First-principles data

rutile-type MnF₂ by LDA+U (remark: not the ground state; without LO-TO splitting) -> highest optical phonon frequency at Γ 498 cm^-1; vs measured: highest zone-centre phonon 480.5 cm⁻¹ (rutile, antiferromagnetic, 5 K, Raman scattering)
Pt₈In₂Se (#123) by PET-OMat-S (machine-learned potential) -> lowest zone-centre optic mode frequency (negative when imaginary) 39.82 cm^-1
LaNdO₃ (#156), -0.8% biaxial strain in the (0001) plane by SevenNet-l3i5 (machine-learned potential) -> average volume per atom 16.0 Å³/atom
WVO₄ (#65) by MACE-MPA-0 (machine-learned potential) (remark: not the ground state; doubtful: it relaxed to a cell whose proportions differ from the given one's by over 8%) -> B0 186 GPa
Pt6CoNiSi8 (Cm) by GGA-PBE -> mean density of states in a window of roughly ±0.4 eV centred on EF 0.270 states/eV per atom
4H-SiC (#186), +2% uniaxial strain along [0001] by GGA-PBE -> conduction-band effective mass 0.35 m_e; vs measured: unstrained SiC (4H, P63mc): electron mass 0.4 m_e (per valley with 3 valleys, used for Richardson constant on (0001))
wurtzite CdS by PET-OMAD-S+D3(BJ) (machine-learned potential) -> c44 12.99 GPa, Poisson's ratio from the Hill-averaged bulk and shear moduli 0.392, polycrystalline longitudinal elastic wave velocity vl 4.120 km/s, transverse acoustic velocity vT in polycrystalline form 1.735 km/s, Debye characteristic temperature from elastic data 202.3 K; vs measured: C44 14.9 GPa (hexagonal, single crystal, constant electric field), Poisson's ratio 0.38 (hexagonal, 293 K, polycrystal average from single-crystal data), longitudinal speed of sound 4.5 km/s (300 K), transverse speed of sound 1.79 km/s, Debye temperature 215 K (hexagonal)
MnPtF6 (R-3) by GGA-PBE (remark: not the ground state) -> ρ 5.191 g/cm³, average nearest-neighbor distance ⟨dNN⟩ 1.999 Å, unit-cell edge length a 5.374 Å, c-axis lattice parameter 13.96 Å, average distance from the Mn site to its 6 nearest neighbors 2.047 Å; vs measured: density 5.64 g/cm³ (LiSbF6 type, powder), a = 5.09, c = 14.23 Å (LiSbF6 type, powder)
Sr₂Zr₇O₁₆ (#148) by MACE-MPA-0 (machine-learned potential) -> enthalpy of formation -3.48 eV atom⁻¹
Sn₂CdZnO₄ (#123) by GGA-PBE -> mean density of states in a window of roughly ±0.2 eV centred on EF 0.172 states/eV per atom
frankdicksonite (BaF₂) by HSE06@PBE -> computed energy band gap 8.65 eV; vs measured: band gap 10.59 eV
Sc₂In₃AlN₆ (#69), Fmmm order with 50% unlike pairs by PET-MAD-S 1.6 (machine-learned potential) -> enthalpy of formation -0.85 eV atom⁻¹
CuAlSi₂N₄ (#82) by PET-OMAD-S+D3(BJ) (machine-learned potential) -> lowest zone-centre optic mode frequency (negative when imaginary) 153.2 cm^-1
RuCo₂NiSi₄ (#166) by GGA-PBEsol -> mean density of states in a window of roughly ±0.2 eV centred on EF 0.389 states/eV per atom
ordered Hf₀.₄Ti₀.₆N (#166), +2% biaxial strain in the (0001) plane by GGA-PBE -> εzz (z normal to the (0001) plane) -1.492 %
NaCa₂LaTi₄O₁₂ (#111) by HSE06+D3(BJ)-ATM -> computed smallest direct gap 3.337 eV
W₂MoSi₆ (#21), +2% biaxial strain in the (001) plane by CHGNet 0.3.0 (machine-learned potential) (remark: without LO-TO splitting) -> highest optical phonon frequency at Γ 348 cm^-1
AuAg₂Bi₂ (#64), +2.4% biaxial strain in the (100) plane by GGA-PBEsol -> average volume per atom 22.8 Å³/atom
Li₂NbBiO₆ (#148) by GGA-PBEsol -> enthalpy of formation -1.97 eV atom⁻¹
MoVS₄ (#187) by GGA-PBEsol -> computed energy band gap 0.00 eV
ordered Sn₀.₁₂₅Ge₀.₈₇₅ (#156) by GGA-PBE -> unit-cell edge length a 4.147 Å, c-axis lattice parameter 13.64 Å, ρ 5.125 g/cm³, average nearest-neighbor distance ⟨dNN⟩ 2.522 Å
beta-Si₃N₄, +1% uniaxial strain along [0001] by GGA-PBEsol -> avg. transverse strain εT -0.188 %
Ga2PAs (P3m1), +2.4% biaxial strain in the (0001) plane by GGA-PBEsol -> average volume per atom 22.2 Å³/atom
WZrS₂Te₂ (#187) by rVV10 -> computed energy band gap 0.00 eV
In₂AlAsSb₂ (#22), +3% biaxial strain in the (001) plane, other dimensions held by GGA-PBEsol -> mean density of states in a window of roughly ±0.2 eV centred on EF 0.426 states/eV per atom, strain energy 17.88 meV/atom, mean biaxial stress (tension positive) 3.710 GPa
ordered Sc₀.₇₅In₀.₂₅N (#47), +4.5% shear strain between [100] and [010] by GGA-PBE (remark: doubtful) -> static εr 59.6
Cd₂AuAg (#225) by GGA-PBEsol (remark: without LO-TO splitting) -> highest optical phonon frequency at Γ 133 cm^-1
Hf₅ZrN₆ (#10), -1% biaxial strain in the (001) plane by r²SCAN -> computed energy band gap 0.00 eV
ordered AlP₀.₅As₀.₅ (#156) by GFN1-xTB (tight binding) -> B0 69 GPa
InGaAlN3 (P3m1), -0.75% biaxial strain in the (0001) plane by GGA-PBEsol -> average volume per atom 12.2 Å³/atom
W₃Re (#10), -1% biaxial strain in the (001) plane by EAM (force field) -> strain energy 9.338 meV/atom, mean biaxial stress (tension positive) -10.64 GPa
Ga4PSb3 (P-4m2) by GGA-PBEsol -> lowest zone-centre optic mode frequency (negative when imaginary) 43.28 cm^-1